Calculated properties

| Compound | Space group | System | Theory | Remark | Result | measured |
|---|---|---|---|---|---|---|
| rhombohedral Zr$_{2}$Y | R-3m, No. 166 | - | GGA-PBEsol | - | density of states within about 0.2 eV of the Fermi energy 1.364 states/eV per atom; average electron speed at the Fermi level 2.783 10⁵ m/s | - |
| α-quartz silicon(IV) oxide | - | -1% biaxial strain in the (0001) plane | GGA-PBEsol | without LO-TO splitting | highest Γ-point phonon frequency 1138 cm-1 | unstrained SiO2 (P3221): highest zone-centre phonon = 1157 cm⁻¹ (1.5 K, infrared reflectivity fit) |
| monoclinic Sn$_{2}$Si$_{4}$C$_{5}$Ge | Pm, No. 6 | +2.4% uniaxial strain along [100], other dimensions held | r2SCAN meta-GGA | - | density of states within about 0.4 eV of the Fermi energy 0.090 states/eV per atom; strain energy 5.933 meV/atom; σ (uniaxial, tension positive) 6.042 GPa | - |
| gallium monoselenide (GaSe) | - | free-standing 2D crystal, +1% biaxial strain in its plane | HSE06@PBE | - | theoretical lowest direct bandgap 2.858 eV | - |
| rhombohedral InBP$_{2}$ | R3, No. 146 | - | PBE+D3(BJ) | - | formation energy per atom 0.2 eV per atom | - |
| orthorhombic CsAu$_{2}$Br$_{3}$ | Cmcm, No. 63 | - | LAK | doubtful: it includes the strain energy of another functional's geometry | formation energy per atom -0.9 eV per atom | - |
| tetragonal CdSnO$_{2}$ | P4/nmm, No. 129 | on the lattice of MgSnO2 | r²SCAN+D3(BJ) | - | electron band mass 0.26 m₀ | - |
| Bi3InSe3Te3 | - | sheet | GGA-PBE | doubtful | VBM depth below vacuum 5.6 eV | - |